Calculated properties

## CoTeI [C2/m], sheet, 2 layers
LDA+U results
VBM depth below vacuum: 4.98 eV

## (10-10) GaIrV surface [P-62m], 6.2 Å thick film
r²SCAN results
average nearest-neighbor distance ⟨d_NN⟩: 2.517 angstrom
film thickness t from the outermost nuclear positions: 4.329 angstrom
closest atom–atom distance: 2.464 angstrom

## ordered Mg0.5Cd0.5S [Cm]
HSEsol results
computed E_gap: 3.00 eV

## InRuBa2O6 [Fm-3m], N on the O site (NO), 1 of 18 replaced
r²SCAN results
remark: not the ground state
lattice parameter along the a axis: 8.229 angstrom
mean distance between the dopant and its 2 nearest neighbours: 2.023 angstrom
ΔV/V (per-atom volumes): 0.478 %

## InAuMg2 [P4/mmm], Ge on the In site (GeIn), 1 of 8 replaced
BLYP results
electronic density of states near the Fermi level (within about 0.4 eV): 0.334 states/eV per atom

## YNi2B2C [I4/mmm], (100) surface, 7.0 Å film
r²SCAN results
surface energy σ: 2.36 J/m^2

## t-ZrO2
SevenNet-l3i5 (machine-learned potential) results
V/N: 11.7 Å³/atom
measured: volume 11.16 Å³/atom (diffraction)

## Sc3Zn8Al [R3m]
r²SCAN results
electronic density of states near the Fermi level (within about 0.4 eV): 0.598 states/eV per atom